DFT results

r²SCAN+D4 run on monoclinic HfCu2I6 (P21/c) finished: volume = 36 Å³ per atom
DFT (r2SCAN) run on scheelite HfGeO4 finished: volume = 10 Å³ per atom [measured: volume 10.34 Å³/atom (diffraction)]
DFT (r2SCAN) run on cubic Zn3Si7P6 (I-43m) finished: volume = 19 Å³ per atom
HSE06+D3 run on orthorhombic Pb4O3Br2 (Pbam) finished: volume = 24 Å³ per atom
DFT (r2SCAN) run on monoclinic TaTi2C3 (C2/m) finished: volume = 10 Å³ per atom
DFT (r2SCAN) run on monoclinic Pt3Ta (P21/m) finished: volume = 16 Å³ per atom [measured: volume 15.35 Å³/atom (diffraction)]
DFT (r2SCAN) run on ZnRuN2 (I-42d) finished: volume = 12 Å³ per atom
r²SCAN+rVV10 run on RbPt2IrSe6 (P-31m) finished: volume = 29 Å³ per atom